Simulation summary

| Formula | Symmetry | System | expt. | Method | Remark | Result |
|---|---|---|---|---|---|---|
| Pt6CuSb | P4/mmm, No. 123 | Pt-site Co (Co_Pt) (next to 4 Cu and 8 Pt), site fraction 1/24 | - | PBEsol | doubtful | net spin magnetization integrated over the cell 3.266 μ_B |
| Hf15B3C2N10 | Cm, No. 8 | dopants far apart | - | rev-vdW-DF2 | - | density of states N(E) averaged over approximately EF ± 0.4 eV 0.225 states/eV per atom |
| SnGe4S4Te | R3m | (11-20) surface, 7.8 Å film | - | TM | - | E_vac − E_CBM 4.00 eV |
| ordered Hf0.5Ti0.5Al | P4/mmm, No. 123 | neutral Ti-on-Hf antisite defect (Ti_Hf), 32-atom supercell | - | PBEsol | - | density of states N(E) averaged over approximately EF ± 0.4 eV 0.821 states/eV per atom |
| NaBaBO3 | C2/m, No. 12 | - | - | optB86b-vdW | - | computed largest energy gap near the Fermi level 3.837 eV; computed highest occupied to lowest unoccupied eigenvalue gap 3.837 eV |
| Cu2AgInTiSe4 | P-42m | - | - | WC | doubtful: it includes the strain energy of another functional's geometry | E_f -0.42 eV per atom |
| Ti2BN (001) surface | Cmcm, No. 63 | 7.5 Å thick layer | - | HSE06 | - | computed E_gap 0.00 eV |
| HfSi4Ge2C7 | Cm, No. 8 | - | - | PET-OMAD-S (machine-learned potential) | - | transverse sound velocity vt of the polycrystalline aggregate 4.614 km/s; θD from the mean sound velocity 675.4 K |
| Sr3SiO | Imma, No. 74 | Si-site Sn (Sn_Si), site fraction 1/8 | undoped Sr3SiO (Pnma): band gap = 0.84 eV (powder, diffuse reflectance) | RS-DDH | - | computed largest energy gap near the Fermi level 0.498 eV; computed highest occupied to lowest unoccupied eigenvalue gap 0.498 eV |
| SrAl | C2/m, No. 12 | - | - | PET-OMat-S (machine-learned potential) | - | average volume per atom 37.0 Å3/atom |
| Sc2HfNiCu2Al3 | Amm2, No. 38 | - | - | PBEsol | without LO-TO splitting | highest Γ-point phonon frequency 321 cm^-1 |
| Rb2CaCl2I2 | I4/mmm, No. 139 | neutral Rb-on-Ca antisite defect (Rb_Ca), 35-atom host supercell, chemical potentials taken from the elemental phases | - | LDA | doubtful: it includes the strain energy of another functional's geometry | defect formation energy 3.89 eV |
| Mg6Cd2Zn4Te9S3 | Pm | - | - | PBEsol | - | me* 0.12 m_e |
| Au6AgIn3 (001) surface | P21/m, No. 11 | 10.1 Å thick layer | - | HSE06 | - | density of states N(E) averaged over approximately EF ± 0.2 eV 0.258 states/eV per atom |
| AlB2-type HfB2 | P6/mmm | - | volume = 9.90 Å³/atom (diffraction) | PBEsol | - | average volume per atom 9.7 Å3/atom |
| FeCo3Ni8 | P-31m | - | - | PBEsol+SOC | - | density of states N(E) averaged over approximately EF ± 0.4 eV 1.150 states/eV per atom; largest on-site spin moment 2.689 μ_B; maximum absolute site-resolved orbital moment m_orb 0.069 μ_B |
| La3Co3Bi (0001) surface | P63/m, No. 176 | 10.6 Å thick layer | - | PBEsol | - | density of states N(E) averaged over approximately EF ± 0.2 eV 0.920 states/eV per atom; largest on-site spin moment 0.000 μ_B; spin polarisation in the vicinity of the Fermi level -25.62 % |
| lead hafnate | Ima2, No. 46 | neutral Pb monovacancy (V_Pb), 30-atom supercell | - | r2SCAN | - | mean radial displacement of the defect's first coordination shell (positive outward) 0.076 Å; displacement d_max of the most displaced host atom 0.715 Å |
| NiSiP2 | P-4m2, No. 115 | neutral Si monovacancy (V_Si), 32-atom supercell | - | SOGGA | - | density of states N(E) averaged over approximately EF ± 0.4 eV 0.440 states/eV per atom |
| Sc5In3N8 | Pmmm | neutral In vacancy (site 3 of 3), 32-atom cell | - | r²SCAN+D3(BJ) | doubtful: the moment doesn't fit the electron count, so bands are partly filled on this k-mesh | net spin magnetization integrated over the cell 2.844 μ_B; largest on-site spin moment 0.385 μ_B |
| K4AgAuP2 | C2/m, No. 12 | neutral Au interstitial (Au_i), 32-atom host supercell, chemical potentials taken from the elemental phases | - | optB86b-vdW | doubtful: it includes the strain energy of another functional's geometry | defect formation energy 1.43 eV |
| Hf4TiCN4 | I4/m | As substituting for N, 1 in 16 | - | r2SCAN | doubtful | energy of substitution 5.06 eV |
| ScZrGe4 (010) surface | Amm2, No. 38 | 7.6 Å thick layer | - | PBEsol | - | computed E_gap 0.00 eV |
| ScBiS2 (010) surface | C2/c, No. 15 | 7.3 Å thick layer | - | HSE06 | doubtful: it includes the strain energy of another functional's geometry | E_surf 0.48 J/m^2 |
| ordered SrHf0.5Zr0.5O3 | I4/m, No. 87 | - | - | HSE06 | - | E_f -3.50 eV per atom |
| VOF | P41212 | (001) surface, 6.1 Å film | - | HSE06 | - | net magnetization 0.67 μB per atom |
| SnGe6 | Imm2, No. 44 | Ge-site As (As_Ge) (site 2 of 7), site fraction 1/24 | - | r2SCAN | - | energy of substitution 0.58 eV |
| Ag2CrO2 (10-10) surface | P-3m1, No. 164 | 7.6 Å thick layer | - | PBEsol+DMFT | - | maximum PM-phase persistent d-shell moment 2.899 μ_B; maximum instantaneous local moment of a d shell 3.049 μ_B |
| YScTi2V2Ir4 | C222 | - | - | r²SCAN+SOC | - | density of states N(E) averaged over approximately EF ± 0.4 eV 0.729 states/eV per atom |
| ScTiCo2 (110) surface | Fm-3m, No. 225 | 6.4 Å thick layer | - | optPBE-vdW | - | workfunction 4.14 eV |
| Zr2TaAu2 | I4/mmm, No. 139 | - | - | PBEsol | - | average volume per atom 18.9 Å3/atom |
| TiNb2Mo3 | Cmm2 | - | - | WC | - | density of states N(E) averaged over approximately EF ± 0.4 eV 0.967 states/eV per atom |